crystal & space group & case & functional & V/N [Å³ per atom] & experiment \\
\hline
Bi$_2$Ba$_5$O$_9$Cl$_2$ & R32 & - & r²SCAN & 22.2 & - \\
cubic perovskite HfPbO$_3$ & - & - & HSE06 & 14.1 & HfPbO3 (Pbam): volume = 13.97 Å³/atom (diffraction) \\
MnTi$_4$HfSb$_2$ & I4/mcm & - & r²SCAN & 18.4 & - \\
CeLi$_2$O$_3$ & C2/m & - & r²SCAN & 11.9 & - \\
ThAsTe & I4/mmm & - & r2SCAN+rVV10 & 27.2 & - \\
FeBa$_2$TeO$_6$ & I4/mmm & - & r2SCAN+U & 13.8 & - \\
trirutile WV$_2$O$_6$ & - & - & r2SCAN+U & 10.7 & volume = 10.55 Å³/atom (diffraction) \\
ReCuBa$_2$O$_6$ & Imm2 & non-spin-polarized & r²SCAN & 13.8 & - \\
Mn$_2$NiTeO$_6$ & R3 & - & r2SCAN+U & 11.3 & - \\
MnLi$_2$Br$_4$ & Cmmm & - & r2SCAN+U+rVV10 & 23.2 & - \\
HgPbCs$_2$Cl$_6$ & Fm$\bar{3}$m & - & r2SCAN+rVV10 & 32.3 & - \\
LiSr$_5$Si$_2$Bi & Imm2 & - & r²SCAN & 37.4 & - \\
Ni$_3$O$_4$ & C2/m & - & r2SCAN+U & 9.8 & - \\
MnSeO3 & R3c & - & r2SCAN+U & 12.8 & MnSeO3 (P21/c): volume = 14.76 Å³/atom (293 K, diffraction) \\
UScO$_4$ & I4/mcm & - & r²SCAN & 11.8 & - \\
U2O3 & P-3m1 & - & r2SCAN+U & 15.6 & - \\
TiHfBa$_2$O$_6$ & P4mm & - & r²SCAN & 13.8 & - \\
In$_2$BaAs$_2$ & P6$_3$/mmc & - & PBE & 31.1 & - \\
Cu$_2$Rb$_3$Cl$_7$ & Ccce & - & r2SCAN+rVV10 & 25.8 & volume = 26.95 Å³/atom (diffraction) \\
Ag$_3$O$_4$ & Fm$\bar{3}$m & - & PBE & 16.9 & Ag3O4 (P21/c): volume = 12.84 Å³/atom (diffraction) \\
HfSc$_3$GeSi$_7$ & Pmm2 & - & r²SCAN & 16.8 & - \\
CsAgMnO3 & Pmma & - & r2SCAN+U & 21.6 & - \\
BeSrNBr & Cmce & - & r²SCAN & 18.6 & - \\
InAlN2 & Pna21 & - & r²SCAN & 12.7 & - \\